Formula; Space group; System; Functional; Calculated electronic band gap [eV]; measured
Br2CdHNa; Pmmm, orthorhombic; -; PBEsol+D3(BJ); 1.46; -
GeO8Pb2Si; Cmm2, orthorhombic; -; GGA-PBE; 0.00; -
AgAlO2; R3m, rhombohedral; -; GW (G0W0@PBE); 2.12; AgAlO2 (orthorhombic β, Pna21): band gap 2.95 eV
ordered AlP0.5As0.5; P3m1, trigonal; -; GW (G0W0@LDA); 2.23; -
AgAuSn8; C222, orthorhombic; (001) plane strained biaxially by -1.5%; GGA-PBEsol; 0.00; -
Ge3PbSe4; Cm, monoclinic; (010) plane strained biaxially by +1%; HSE; 0.46; -
HgF2; Fm-3m; -; GW (G0W0@PBE); 2.43; -
Cu2O; Pn-3m; -; GGA-PBEsol; 0.53; band gap 2.17 eV (cuprite)
InNbO4; I-4m2, tetragonal; -; GGA-PBE; 1.88; -
δ-AuSn; -; strained +1.5% in shear between [0001] and [11-20]; WC; 0.00; unstrained AuSn (B8_1, P63/mmc): band gap 0 eV (a metal, no gap)
BInN2; P3m1, trigonal; -; PBE0; 2.58; -
AlCNb2 MAX phase; P6_3/mmc, hexagonal; under biaxial strain of +1.6% in the (11-20) plane, other dimensions fixed; GGA-PBEsol; 0.00; unstrained AlCNb2 (P63/mmc): band gap 0 eV (a metal, no gap)